Simulation summary

PBEsol run on AlBN2 (P-4m2), -3% biaxial strain in the (110) plane (remark: doubtful) finished: harmonic average of the effective mass of holes over crystal directions = 0.934 m₀
r2SCAN run on GaHg2RbTe4 (No. 23) finished: bulk modulus B = 15 GPa
OFR2 run on InGeP (No. 156) finished: volume = 21 Å3/atom
LDA run on CdMgS2 (No. 156) (remark: without LO-TO splitting) finished: highest optical phonon frequency at Γ = 348 1/cm
r2SCAN run on PtCo4Ti5 (No. 123) finished: near-Fermi-level density of states (DOS, window half-width ≈ 0.2 eV) = 0.745 states/eV per atom, degree of spin polarisation around EF = 34.55 %, largest on-site spin moment = 1.470 Bohr magnetons
PBEsol run on Ni2HfSi2 (No. 139), +1.5% uniaxial strain along [100] finished: volume = 13 Å3/atom
HSE06 run on Cs2SiAsP (No. 46) finished: volume = 35 Å3/atom
r2SCAN run on AlInNa2Te4 (No. 82) finished: bulk modulus B = 23 GPa
TASK run on CO2-III (Cmce), at 6 GPa finished: electron band mass = 1.29 m₀
MACE-MPA-0 (machine-learned potential) run on ULi6O6 (No. 166) finished: volume = 12 Å3/atom; vs experiment: volume 11.35 Å³/atom (diffraction)
LDA run on ZnCdLa2Sb2O2 (No. 115) finished: calculated energy gap = 0.3 eV
r2SCAN run on Mn4GeTe5 (R-3m) (remark: not the ground state) finished: ρ = 6.045 g/cm^3, nearest-neighbor distance averaged over all atoms = 2.937 Å, a = 4.165 Å, lattice constant c = 51.03 Å, avg. NN distance at the Mn site (6 neighbors) = 2.935 Å
HSE06 run on Mn2PbHgTe4 (No. 12) finished: magnetic moment = 1.2 μB per atom
TM run on MgHgPb2As4 (I-4) finished: enthalpy of formation = 0.1 eV per atom
HSE06 run on Al3Ru4Nb (No. 65), +1.6% biaxial strain in the (100) plane finished: near-Fermi-level density of states (DOS, window half-width ≈ 0.2 eV) = 0.260 states/eV per atom, ΔE vs. the undeformed cell = 10.66 meV atom⁻¹, average in-plane stress (tensile positive) = 7.524 GPa
LDA run on Ga3In5Te8 (No. 156), on the lattice of In5Ga3Se8 finished: near-Fermi-level density of states (DOS, window half-width ≈ 0.4 eV) = 0.070 states/eV per atom
PBEsol run on GaAlCdPtSc4 (No. 160) finished: volume = 19 Å3/atom
PBEsol+D3 run on Rb2SBr4 (No. 139), +3% shear strain between [100] and [001] finished: harmonic average of the effective mass of holes over crystal directions = 4.401 m₀, ΔE vs. the undeformed cell = 0.716 meV atom⁻¹, σ_shear = 0.224 GPa
HSE06 run on Tl2GeClBr5 (No. 107) (remark: doubtful) finished: harmonic average of the effective mass of holes over crystal directions = 1.206 m₀
LDA run on ZnBa3As2O (No. 123), at 1 GPa finished: harmonic average of the effective mass of holes over crystal directions = 0.247 m₀
HSE03 run on ZrTiSi3 (Cmmm) finished: near-Fermi-level density of states (DOS, window half-width ≈ 0.2 eV) = 0.409 states/eV per atom
MACE-MPA-0 (machine-learned potential) run on Pd2AuCuSn4 (P-3m1) finished: lowest optical-branch frequency at the BZ center (negative for an imaginary mode) = 48.65 1/cm
HSE06 run on Al8C2S7O (No. 8), +0.75% biaxial strain in the (010) plane finished: calculated energy gap = 3.1 eV
PBEsol run on NaCs2P (No. 194) finished: electron band mass = 0.16 m₀
r2SCAN run on AlTiO3 (No. 62), -1.5% uniaxial strain along [010] finished: largest on-site spin moment = 0.922 Bohr magnetons, ΔE vs. the undeformed cell = 1.518 meV atom⁻¹, axial stress under uniaxial loading (tensile positive) = -3.562 GPa
PBEsol run on GaCo2Hf (No. 123) finished: calculated energy gap = 0.0 eV
vdW-DF-cx run on BiLiCs2Cl6 (No. 225) finished: calculated minimum vertical band gap = 3.843 eV
HSE06 run on Rh2NpGe2 (No. 139), +4.5% uniaxial strain along [001] finished: magnetic moment = 0.8 μB per atom
MACE-MPA-0 (machine-learned potential) run on Hf2Y4As5P (No. 8), +2.4% uniaxial strain along [010] finished: ΔE vs. the undeformed cell = 5.067 meV atom⁻¹, axial stress under uniaxial loading (tensile positive) = 3.000 GPa
PBEsol+SOC run on SnU (No. 166) finished: magnetic moment = 0.9 μB per atom
r2SCAN run on ZnCu2CrN (No. 123) finished: calculated energy gap = 0.0 eV
HSE06 run on MgLa2FeSe6 (R-3) finished: magnetic moment = 0.1 μB per atom